Calculations on YPd2Sn (Fm-3m) with GGA-PBEsol yield a volume of 18.7 Å³/atom. When YPd2Sn (Fm-3m) is measured, the volume is 18.81 Å³/atom (diffraction).

With r²SCAN, we obtain for the copper molybdenum oxide Cu2MoO4 (Fddd, orthorhombic) a volume of 14.7 Å³/atom.

With r²SCAN, we obtain for strontium metagermanate (P212121, orthorhombic) a volume of 15.0 Å³/atom. When SrGeO3 (C2/c) is measured, the volume is 15.91 Å³/atom (293 K, diffraction).

With r²SCAN, we obtain for the barium strontium niobium nitride BaSrNb4N8 (P-31m, trigonal) a volume of 17.0 Å³/atom.

Calculations on Mg8Cd4Zn3SnS16 (I-4m2) with r2SCANh yield a volume of 23.2 Å³/atom.

Calculations on the niobium nickel boride NbNi2B2 (C2/m, monoclinic) with r²SCAN yield a volume of 9.9 Å³/atom.

With HSE06+D3, we obtain for ZnAl2GeN4 (I-42m, tetragonal) a volume of 10.6 Å³/atom.

Calculations on La3Ga4 (R-3) with r²SCAN yield a volume of 25.7 Å³/atom.

Calculations on the yttrium titanium nitride Y4TiN5 (I4, tetragonal) with r2SCANh yield a volume of 13.6 Å³/atom.

Calculations on Co12Ni17 intermetallic (I-43m, cubic) with r²SCAN yield a volume of 10.8 Å³/atom.

With r²SCAN, we obtain for the potassium manganese chromium oxide K3MnCrO8 (R3m, rhombohedral) a volume of 15.6 Å³/atom.

Calculations on Ti2PdAl3 (P63/mmc) with r²SCAN yield a volume of 15.7 Å³/atom.

With HSE, we obtain for the zinc cobalt iron oxide Zn3CoFe8O16 (P-4m2, tetragonal) a volume of 10.7 Å³/atom.

Calculations on DyRhIn intermetallic (P-62m, hexagonal) with r2SCAN+rVV10 yield a volume of 20.6 Å³/atom. In experiments on DyRhIn (P-62m), the volume is 20.84 Å³/atom (diffraction).

With r2SCAN+U, we obtain for BaSr3Ca4Co4(PO4)8 (P1, triclinic) a volume of 12.8 Å³/atom.

Calculations on Zr3In2Al intermetallic (P4/mmm, tetragonal) with r2SCAN+rVV10 yield a volume of 20.8 Å³/atom.

Calculations on rock-salt YSb (Fm-3m) with r2SCAN+rVV10 yield a volume of 29.6 Å³/atom. In experiments on it, the volume is 29.28 Å³/atom (diffraction).

Calculations on the nickel palladium silicide NiPdSi2 (Pmc21, orthorhombic) with GGA-PBEsol yield a volume of 13.2 Å³/atom.

With r²SCAN, we obtain for β-cristobalite silicon(IV) oxide (Fd-3m, cubic) a volume of 16.9 Å³/atom. In experiments on it, the volume is 15.04 Å³/atom (diffraction).

Calculations on Ag2CdSiO4 (I-4) with r2SCAN+rVV10 yield a volume of 13.1 Å³/atom.

Calculations on the scandium magnesium oxide Sc9Mg3O2 (P-3m1, trigonal) with r²SCAN yield a volume of 19.9 Å³/atom.

Calculations on the lanthanum hafnium oxide La2HfO5 (Pnma, orthorhombic) with HSE yield a volume of 15.5 Å³/atom.

Calculations on the strontium lanthanum telluride SrLa3Te4 (Cmmm, orthorhombic) with r2SCAN+rVV10 yield a volume of 34.3 Å³/atom.

Calculations on pyrochlore Lu2Ti2O7 (Fd-3m) with r2SCAN+rVV10 yield a volume of 11.3 Å³/atom.

With HSE, we obtain for calcium triphosphide (C2/m, monoclinic) a volume of 20.3 Å³/atom.

With r²SCAN, we obtain for ZnInGaO4 (Imma) a volume of 11.5 Å³/atom.

Calculations on the nickel osmium antimonide NiOsSb4 (P2/m, monoclinic) with r²SCAN yield a volume of 21.6 Å³/atom.

With r2SCAN+rVV10, we obtain for barium gallate (P6322, hexagonal) a volume of 15.7 Å³/atom.

Calculations on MoGe2 (Pnma) with r²SCAN yield a volume of 15.7 Å³/atom. Experiment gives MoGe2 (Pnma) a volume of 15.65 Å³/atom (diffraction).

With HSE, we obtain for LaSc7Cr8Te8O48 (P-1, triclinic) a volume of 11.4 Å³/atom.

With r²SCAN, we obtain for the calcium zinc arsenide Ca2ZnAs2 (Ibam, orthorhombic) a volume of 23.6 Å³/atom.

With r2SCAN+rVV10, we obtain for CdAl4P4Se (R3m, rhombohedral) a volume of 21.6 Å³/atom.